Simulation summary

formula & space group & system & functional & remark & result & measured \\
\hline
MnP-type platinum silicide & - & - & PBEsol & - & average volume per atom 15.0 Å³/atom & volume 14.95 Å³/atom (diffraction) \\
Ga$_2$AlNAs$_2$ & Pm, #6 & cadmium substitutional on aluminum ($\mathrm{Cd_{Al}}$) (next to 4 As), 1/4 substitution & PBE & - & calculated energy gap between occupied and unoccupied states 0.000 eV & - \\
A-type yttrium oxide & - & (0001) slab, 17.7 Å slab & LDA & - & surface energy σ 1.12 J/m^2 & Y2O3 (cubic, Ia-3): mean surface energy 1.66 J/m² (surface enthalpy) \\
In$_2$GaP$_3$ & I$\bar{4}$m2, #119 & - & PBEsol & - & unit-cell edge length a 4.046 Å; unit-cell parameter c 17.26 Å; crystal density 4.612 g/cm3; average nearest-neighbor distance 2.460 Å; minimum distance between any two atoms 2.396 Å & - \\
Ge$_4$Bi$_3$SbSe$_{10}$ & Pm, #6 & - & TPSS & doubtful: it includes the strain energy of another functional's geometry & ΔH$_{mix}$ relative to Ge$_2$Sb$_2$Se$_5$ (Cm) and Ge$_2$Bi$_2$Se$_5$ (Cm) 1.536 meV atom⁻¹ & - \\
anti-CdI2-type Ti2O & P-3m1 & V substituting for Ti, 12.5% V & PBE & - & density of electronic states g(E) within roughly 0.4 eV on either side of the Fermi level 0.499 states/eV per atom & - \\
BaSnS$_2$ & P2$_1$/c, #14 & - & HSE06@PBE & - & calculated E$_g$^dir 2.407 eV & band gap 2.4 eV (monoclinic) \\
In$_2$CS & P3m1, #156 & (11$\bar{2}$0) slab, 7.6 Å slab & HSE06+D4 & - & ionization potential 5.30 eV & - \\
In$_2$AlAs$_3$ & P3m1, #156 & (11$\bar{2}$0) slab, 4.3 Å slab & PBE+D3(BJ) & - & electron affinity χ 3.46 eV & - \\
YCl (yttrium monochloride) & R$\bar{3}$m, #166 & isolated sheet, 1-layer & LDA & - & electron work function 4.90 eV & - \\
Sn2S3Se & C2/m & sheet, 2 layers & LDA & - & ionization potential 6.36 eV & - \\
PdPb$_4$ & Ccce, #68 & - & EAM (force field) & - & average volume per atom 28.9 Å³/atom & - \\